Simulation summary

DFT (PBEsol) predicts that TaHfC₂ in P4/nmm (m/n superlattice, m = 2, n = 2) has a bulk modulus B of 295 GPa.
DFT (PBEsol) predicts that TiTaIr2 in P4/mmm has a bulk modulus B of 276 GPa.
DFT (PBEsol) gives rock-salt YSe a bulk modulus B of 88 GPa. Experimentally, it has a bulk modulus of 82 GPa (powder, high-pressure energy-dispersive XRD).
DFT (PBEsol) predicts that ZnSe (+1% uniaxial strain parallel to [111]) has a bulk modulus B of 64 GPa. Measurements on unstrained ZnSe (zincblende, F-43m) find a bulk modulus of 62 GPa (ultrasonic).